Simulation summary

- Mg$_{2}$Ir$_{2}$Al (Immm, #71): GGA-PBEsol average volume per atom 16.7 Å³ per atom
- Sc3Ti3FeSb2 (P-62m): TPSS average volume per atom 19.7 Å³ per atom
- Ni$_{5}$Si (P$\bar{6}$2m, #189): SevenNet-0 (machine-learned potential) average volume per atom 10.7 Å³ per atom
- Sr$_{2}$Sn$_{3}$O$_{8}$ (C2/m, #12): N12 average volume per atom 14.8 Å³ per atom
- TaRhCu4 (F-43m): r²SCAN average volume per atom 12.6 Å³ per atom
- PdCrO4 (I41md): PET-OMat-S (machine-learned potential) average volume per atom 10.4 Å³ per atom
- Pt$_{3}$ZnPb$_{2}$ (Cmcm, #63): HSE average volume per atom 20.1 Å³ per atom
- Rh$_{2}$PtIn (I4/mmm, #139): r²SCAN average volume per atom 15.5 Å³ per atom
- CsSnSb (P63mc): GGA-PBEsol average volume per atom 40.3 Å³ per atom
- Cs$_{2}$AgAuCl$_{2}$Br$_{4}$ (I4/mmm, #139): r²SCAN average volume per atom 32.9 Å³ per atom
- Hf2ZrTi7Zn10 (I4mm): r²SCAN average volume per atom 16.0 Å³ per atom
- Pt$_{2}$Pd$_{2}$Ni$_{5}$ (C2/m, #12): MACE-MPA-0 (machine-learned potential) average volume per atom 13.1 Å³ per atom
- CdHg2ZnTe4 (Cm): GGA-PBEsol average volume per atom 32.8 Å³ per atom
- Mn$_{4}$Fe$_{3}$CoAl$_{4}$ (I4mm, #107): N12 average volume per atom 11.3 Å³ per atom
- Sc4SnSe2S (Imma): GGA-PBEsol average volume per atom 20.3 Å³ per atom
- Li$_{6}$TaNbO$_{8}$ (Pm, #6): SevenNet-l3i5 (machine-learned potential) average volume per atom 11.8 Å³ per atom
- NiO$_{2}$F (C222$_{1}$, #20): GGA-PBEsol average volume per atom 9.4 Å³ per atom
- YCuMoWO8 (P1): vdW-DF average volume per atom 13.5 Å³ per atom
- LaO$_{3}$ (Cmcm, #63): GGA-PBEsol average volume per atom 13.1 Å³ per atom
- Ti2Nb2C3 (C2/m): GGA-PBEsol average volume per atom 11.8 Å³ per atom
- RbCaF$_{3}$ (P4/mbm, #127): r²SCAN average volume per atom 17.5 Å³ per atom; vs expt.: RbCaF3 (Pm-3m): volume = 17.56 Å³/atom (diffraction)
- monoclinic FInO3Se (P21/m, monoclinic): SevenNet-0 (machine-learned potential) average volume per atom 15.7 Å³ per atom
- Sc$_{3}$SeS$_{2}$ (Immm, #71): GGA-PBEsol average volume per atom 17.9 Å³ per atom
- TiOCl (Pmmn, #59): rev-vdW-DF2 average volume per atom 16.1 Å³ per atom; vs expt.: volume = 17.14 Å³/atom (diffraction)